Calculated properties

| Formula | Symmetry | Case | Functional | Result | experiment |
|---|---|---|---|---|---|
| demicheleite-(Cl) (BiSCl) | Pnma, No. 62 | - | PET-OMat-S+D3(BJ) (machine-learned potential) | average volume per atom 25.3 Å^3/atom | volume 25.79 Å³/atom (diffraction) |
| monoclinic ordered NbAs0.125P0.875 | C2, No. 5 | - | DFT-PBE | ΔEf -0.99 eV per atom | - |
| Ti2N2O | Cmc21 | - | DFT (LDA) | electron effective mass m* 0.93 m_e | - |
| monoclinic Pt3Pd2Ni3Si4 | Pm, No. 6 | +1.5% strain along the [001] axis, no transverse cell relaxation | DFT-PBE | mean density of states in a window of roughly ±0.4 eV centred on EF 0.223 states/eV per atom; energy relative to the unstrained structure 2.524 meV atom⁻¹; uniaxial stress (tension positive) 3.850 GPa | - |